Simulation summary

[r²SCAN] Sc7Pd2Te2 in Imm2 (remark: the magnetic order is undecided): largest atomic magnetic moment = 0.09 Bohr magnetons, magnetisation μ_0M = 0.03 T, abs((N_↑ − N_↓)/(N_↑ + N_↓)) at E_F = 3 %, energy gain of the FM state over the most stable alternative spin configuration = 1 meV per magnetic atom
[r²SCAN] Ga₂OTi₆ in P3̄m1, no. 164, (0001) surface: work function = 4.25 eV
[r²SCAN] Cu₄Pt₅ in I4/mmm, no. 139: volumetric mass density = 16.45 g/cm³, formation energy with respect to competing phases = 55 meV per atom, cohesive energy E_c = 4.99 eV per atom, electronic density of states at the Fermi level N(E_F) = 0.55 per eV per atom
[r²SCAN] Al₇GaO₄₈Ta₁₆ in Fmmm, no. 69: volumetric mass density = 8.40 g/cm³, formation energy with respect to competing phases = 62 meV per atom, cohesive energy E_c = 7.07 eV per atom
[r²SCAN] IrMn₂ in Cmcm, no. 63, (021) surface: work function = 3.74 eV
[r²SCANh] Ag₄Ir₃NbO₃₂S₈ in C2/m, no. 12: volumetric mass density = 5.05 g/cm³, formation energy with respect to competing phases = 45 meV per atom
[r²SCAN] AlGaTe₃ in Cc, no. 9, (110) surface (remark: may be polar): specific surface energy = 0.42 J m⁻²
[r²SCAN+rVV10] ClMgO₂Sb in P2₁/m, no. 11: volumetric mass density = 4.43 g/cm³, formation energy with respect to competing phases = 12 meV per atom, cohesive energy E_c = 4.34 eV per atom
[r²SCAN] SiTiW in P6̄2m, no. 189, spin polarization neglected: ΔE_f = -0.49 eV per atom
[the study of a defect (r²SCAN, against HSE06's band edges)] CaGeO3 wollastonite in P-1, N on O's site: ΔE_f of the defect at midgap under optimal growth conditions for its formation = 2.90 eV
[a Pourbaix diagram (r²SCAN, with tabulated energies of ions and oxides)] FeSi-type AlPt, pH: 7: Gibbs free energy relative to the stable Pourbaix phases at 1.23 V and pH 7 = 3.47 eV per atom, fraction of atoms, not counting oxygen and hydrogen, that pass into solution or the gas phase at pH 7 and a potential of 1.23 V = 0.00 %, volume of O-bearing solid corrosion products normalized to the volume of material consumed (pH 7, 1.23 V) = 2.7
[r²SCAN] Bi₆MoO₁₂ in R3̄, no. 148: volumetric mass density = 8.75 g/cm³, formation energy with respect to competing phases = 31 meV per atom, cohesive energy E_c = 4.29 eV per atom
[r²SCAN] IrNiP in Pnma, no. 62: net spin moment = 0.00 μB/atom
[r²SCAN] SbScZr₂ in I4̄, no. 82: volume per atom = 23.3 Å3/atom
[r²SCAN] ErLiO₂ in P2₁/c, no. 14: volume per atom = 12.5 Å3/atom [experiment: volume = 12.66 Å³/atom (diffraction)]
[HSE] AlNaTe₂ in I4/mcm, no. 140: net spin moment = 0.00 μB/atom
[anisotropic Eliashberg theory in r²SCAN] CGaMo₂ MAX phase in P6₃/mmc, no. 194: r2SCAN superconducting critical temperature from the anisotropic Eliashberg equations = 10.8 K [experiment: superconducting temperature = 4 K (roughly)]
[GGA-PBEsol] tetragonal WSi2 in I4/mmm: net spin moment = 0.00 μB/atom
[r²SCAN] Bi₆O₁₂Sb in R3̄, no. 148: incompressibility = 89 GPa
[r²SCAN] FeB-type titanium monosilicide in Pnma, no. 62, Pt in dilute solid solution: Pt solution enthalpy = -0.20 eV, enthalpy of solution of Pt at saturation = 1.41 eV, Pt-induced volume change per dopant atom = 7.2 Å³
[the study of doping limits (r²SCAN+rVV10, against HSE06's band edges)] Cu₂Se₂SiTe₂Zn in C2, no. 5: lowest Fermi level attainable by p-type doping, referenced to the VBM = -0.13 eV, n-type doping limit below the CBM = 1.03 eV
[r²SCAN+D4] HfSe₄Ta in C2/m, no. 12, (100) surface: specific surface energy = 0.13 J m⁻²
[r²SCAN] Hf₂MgN₃ in C2/m, no. 12: incompressibility = 232 GPa
[r²SCAN] Mg₄O₁₆TaTi₅ in P1, no. 1: volumetric mass density = 4.44 g/cm³, formation energy with respect to competing phases = 57 meV per atom, cohesive energy E_c = 6.38 eV per atom